ruthenium nickel silicide (RuNi7Si8) (Cm); PET-OMat-S (machine-learned potential); lowest optical phonon frequency at Γ (imaginary shown as negative): 51.13 cm-1
barium scandium vanadium oxide (Ba2ScVO6) (Fm-3m); r²SCAN; net spin moment: 0.0 μB per atom
Mg3Pb3S2Se4 (P-3m1); SevenNet-l3i5 (machine-learned potential); bulk modulus B: 56 GPa
CCdCsFO3 (P-6m2); BLYP; calculated lowest direct bandgap: 1.042 eV
CaSiN2 (calcium silicon nitride) (I-42d); HSE12; calculated energy gap: 5.8 eV [measured: CaSiN2 (Pbca): optical gap 4.5 eV (at an unstated temperature, by diffuse reflectance)]
AlBaGa6InSr (Imm2), +2% biaxial strain in the (010) plane; MS0 (remark: doubtful); density of states within about 0.4 eV of the Fermi energy: 0.299 states/eV per atom
iridium antimonide (IrSb2) (Fm-3m); PET-MAD-S 1.6 (machine-learned potential); G_VRH: 23.22 GPa; Hill-averaged Young's modulus: 65.31 GPa; elastic modulus C11: 185.2 GPa; elastic modulus C12: 82.32 GPa; elastic modulus C44: 12.73 GPa; Hill-averaged Poisson ratio: 0.407
yttrium scandium gallium nitride (YSc2Ga2N5) (R3m); r²SCAN; ΔHf: -1.3 eV/atom
Ni2OCl2 (Fddd), on the lattice of Cu2OCl2; r²SCAN; calculated lowest direct bandgap: 0.314 eV
niobium vanadium silicide (Nb2V2Si3) (C2/m); PBEsol; bulk modulus B: 191 GPa
Li2O (Pnma); r²SCAN; ΔHf: -2.0 eV/atom [measured: Li2O (Fm-3m): formation enthalpy -596 kJ/mol (298 K)]
CSe2 (carbon diselenide) (C2/c); LDA; volume: 25 Å³/atom
In2Hf2O7 (C2/m); HSE06; average distance from the In site to its 4 nearest neighbors: 2.174 angstrom
PuIr2Si2 (P4/nmm), +2.25% uniaxial strain along [110]; PBEsol (remark: not the ground state); calculated energy gap: 0.0 eV
niobium boride (Nb5B6) (Cmmm); OFR2; density of states within about 0.4 eV of the Fermi energy: 0.287 states/eV per atom
intermetallic NbMnAl (P63/mmc); LDA; elastic modulus C13: 94.50 GPa; elastic modulus C33: 322.8 GPa; elastic modulus C44: 46.82 GPa; largest atomic spin magnetic moment: 2.050 μB; MAE (positive for easy axis): 0.031 meV/atom; K_MCA (> 0 for an easy axis): 0.346 MJ/m³